r²SCAN predicts that langasite-type La$_3$Zn$_3$Ge$_2$SbO$_{14}$ has an electronic permittivity by r2SCAN of 3.73.

r²SCAN+rVV10 predicts that AlCl3 (space group C2/m) has an energy of formation of -1.9 eV/atom. As measured, it has a formation enthalpy of -704 kJ/mol (298 K).

r²SCAN gives Ca1 In6 Pt4 (space group I$\bar{4}$2m) a density of 10.26 g/cm³, an energy above competing phases of 26 meV/atom, a cohesive energy of 4.24 eV/atom and a states at Fermi level of 0.45 per eV per atom.

r²SCAN gives an As1 Bi3 Se3(10$\bar{1}$4) slab (space group R3m) a surface energy of 0.4 J/m2.

r²SCAN+rVV10 gives a La2 Sc1 Si2(310) slab (space group P4/mbm) a work function of 3.2 eV.

r²SCAN predicts that Al1 Cu2 In1 S3 Se1 (space group P1) has a calculated least direct gap of 1.03 eV.

r²SCAN+rVV10 predicts that Bi1 Ga1 Sn2 (space group R3m) has a net moment of 0.0 μB/atom.

derived from a search for surface states (r²SCAN+rVV10) predicts that Ag2 Mg1 S3 Se1 Sn1 (space group Cm) (remark: a learned potential puts a cut that couldn't be used 0.16 J/m² lower) has a share of the crystal's semilocal gap that the face keeps of 88 %.

r²SCAN+rVV10 gives Cl6 Li2 Te1 (space group P321) a calculated band gap of 3.2 eV.

HSE06+D3 predicts that Sb3PSe6 (space group P21/m) has an energy of formation of -0.1 eV/atom.

r²SCAN+U, with Sm³⁺ and U = 5 eV predicts that Co1 Na1 O6 Sm1 W1 (space group P2$_1$) (U: 5, valence: 3) has a position of the highest filled 4f level by r2SCAN+U of -4.5 eV and a position of the lowest empty 4f level by r2SCAN+U of 1.5 eV.

derived from HSE06, and from the study of self-trapping (r²SCAN, with the carrier's self-interaction removed), with any spin-orbit correction predicts that monoclinic Ba$_2$TiO$_4$ has a calculated band gap, with any spin-orbit shift, less the depth of the self-trapped electron's level of 3.75 eV.

a learned potential, on slabs that it relaxed and DFT didn't gives TiNb3O6 (space group R-3) a mean surface energy of the equilibrium shape, from slabs that a learned potential relaxed and DFT didn't of 1.13 J/m², a share of the equilibrium shape on its main form of face, from slabs that a learned potential relaxed and DFT didn't of 95 %, a flatness of the equilibrium shape, from slabs that a learned potential relaxed and DFT didn't of 1, an elongation of the equilibrium shape, from slabs that a learned potential relaxed and DFT didn't of 1.46 and a sphericity of the equilibrium shape, from slabs that a learned potential relaxed and DFT didn't of 0.805.

r²SCAN gives a Ca2 Pd6 Sb1(100) slab (space group C2/m) a work function of 3.8 eV.

r²SCAN+rVV10 predicts that Pu2Al3Ge3 (space group Pmmm) (remark: with most of the surface rearranged) has an elongation of the equilibrium shape of 1.06, a flatness of the equilibrium shape of 1.111, a mean surface energy of the equilibrium shape of 1.37 J/m², a formation energy of a 5 nm particle of -0.243 eV per atom and a sphericity of the equilibrium shape of 0.97.

r²SCAN+rVV10 predicts that Ce1 In1 Sb2 (space group C222$_1$) (face: (0 1 0)) has a surface energy of the lowest termination of (010) of 0.52 J/m² and a work function of the lowest termination of (010) of 4.25 eV.

HSE06 predicts that La2 O5 Ra2 (space group Cmce) has a calculated band gap of 4.5 eV.

r²SCAN predicts that the (01-18) surface of Fe3Rh4Si (space group R-3m) has a surface energy of 1.9 J/m2.

r²SCAN gives the (302) surface of BaNd2S4 (space group Pnma) a surface energy of 0.7 J/m2.

HSE06, as a correction to r²SCAN+rVV10 gives the (110) surface of Be2GeSiN4 (space group I-4) an ionisation energy by HSE06 of 7.32 eV and an electron affinity by HSE06 at the most stable face of 2.60 eV.

HSE06 gives As3 In5 Se3 (space group Cm) a calculated band gap of 1.0 eV.

r²SCAN predicts that Cu5 S4 (space group I$\bar{4}$2m) has a shear modulus of 29 GPa and a Young's modulus of 79 GPa.

r²SCAN+U gives Cu23 O24 Sr1 (space group P$\bar{1}$) a net moment of 0.0 μB/atom.

HSE06 predicts that Al7 O48 Sb1 Si16 (space group P1) has a calculated band gap with spin-orbit coupling of 5.56 eV.

r²SCAN predicts that Ag7 Al1 (space group P4/mmm) has a density of 9.55 g/cm³, an energy above competing phases of 24 meV/atom, a cohesive energy of 2.98 eV/atom and a states at Fermi level of 0.27 per eV per atom.

r²SCAN gives Al1 O4 Sb1 (space group I4$_1$md) a bulk modulus of 222 GPa.

HSE06 gives normal spinel MgGa$_2$O$_4$ a complexity factor of the electrons in HSE06 of 1, an electron mass in HSE06, in the lightest direction of 0.31 mₑ, an electron mass in HSE06, in the heaviest direction of 0.31 mₑ, a least vertical distance from the electrons' band to the next, near its edge, in HSE06 of 2.88 eV, an assured complexity factor of the electrons in HSE06 of 1 and an assured density-of-states mass of the electrons in HSE06 of 0.31 mₑ.

HSE06 predicts that Mg3 N1 Sb1 (space group Pm$\bar{3}$m) has a calculated least direct gap of 1.56 eV and a calculated band gap with spin-orbit coupling of 1.25 eV. When Mg3 N1 Sb1 (Pm-3m) is measured, the smallest direct gap is 1.3 eV (film, 295 K, optical absorption onset).

HSE06 predicts that Ag2 Be1 Si1 Te4 (space group I$\bar{4}$) has a volume of 28 Å³/atom.

r²SCAN+rVV10 predicts that an Al1 Hf3 O1(131) slab (space group Cmcm) has a surface energy of 2.2 J/m2.

r²SCAN gives full-Heusler Fe2TaAl (space group Fm-3m) a bulk modulus of 239 GPa.

r²SCAN predicts that a Nb7 Zn6(20$\bar{2}$5) slab (space group R$\bar{3}$m) has a work function of 4.2 eV.